{"formula": "CdCl2", "sg": "R-3m", "case": "sheet, 2 layers", "xc": "SCAN", "calculated lowest direct bandgap [eV]": 4.381, "lab value": "bulk CdCl2 (R-3m): band gap = 6.4 eV (single crystal, near-normal-incidence reflectance)"}
{"formula": "SnGe₂O₆", "sg": "C2/c", "xc": "DFT (r2SCAN)", "calculated lowest direct bandgap [eV]": 3.160}
{"formula": "BeZn₃S₃Se(112̄0) slab", "sg": "R3m", "case": "film thickness 3.8 Å", "xc": "DFT (LDA)", "calculated lowest direct bandgap [eV]": 3.540}
{"formula": "SnSi2Ge3", "sg": "Imm2", "case": "(010) surface, 6.1 Å film, hydrogen-capped", "xc": "DFT (PBEsol)", "calculated lowest direct bandgap [eV]": 1.033}